Computed values

BaPbS₂ (#166); SevenNet-0 (machine-learned potential); elastic stiffness constant C44: 28.87 GPa
BeZnO₂ (#122), (110) surface plane, 4.6 Å thick layer; HSE06@PBE; calculated band gap: 4.41 eV
In₃Al₂GaN₆ (#8); PET-OMAD-S (machine-learned potential); enthalpy of formation: -0.51 eV/atom
barium zinc fluoride (BaZnF₄) (#36); PBEsol; V/N: 14.8 A^3/atom [lab value: volume 14.83 Å³/atom (150 K, diffraction)]
BiSbAs2O10 (P-1), neutral O vacancy (site 3 of 5), 28-atom cell, from the pure elements; PBE; defect formation energy: 0.42 eV
SiGe (P3m1), neutral Si vacancy (site 2 of 4), 32-atom cell, Ge-rich; vdW-DF-C09 (remark: doubtful: it includes the strain energy of another functional's geometry); defect formation energy: 2.86 eV
ZnCdTe2 (R3m), neutral Te vacancy (next to 1 Cd and 3 Zn), 28-atom cell; PBE; mean outward displacement of first-shell atoms from the defect site: 0.007 Å; displacement d_max of the most displaced host atom: 1.561 Å
Pb2SeTe (P-1), neutral Pb-on-Se antisite, 32-atom cell; LDA; calculated electronic gap between occupied and empty levels: 0.000 eV
In₂GaSb₃ (#119), (100) surface plane, 6.8 Å thick layer; LDA; work function: 4.64 eV
ordered WS₁.₅Se₀.₅ (#6); PBE+D3(BJ); lattice parameter a: 5.517 Å; lattice parameter b: 3.188 Å; unit-cell parameter c: 6.402 Å; D_calc: 8.352 g/cm^3; ⟨dNN⟩: 2.428 Å; β (conventional cell): 106.6 °
vanadium disilicide (VSi₂) (#151), neutral vacant vanadium site (Va_V), 27-atom host supercell; PBE; density of electronic states g(E) within roughly 0.4 eV on either side of the Fermi level: 0.440 states/eV per atom
InAl₃C₃ (#187); PBEsol; density of electronic states g(E) within roughly 0.4 eV on either side of the Fermi level: 0.262 states/eV per atom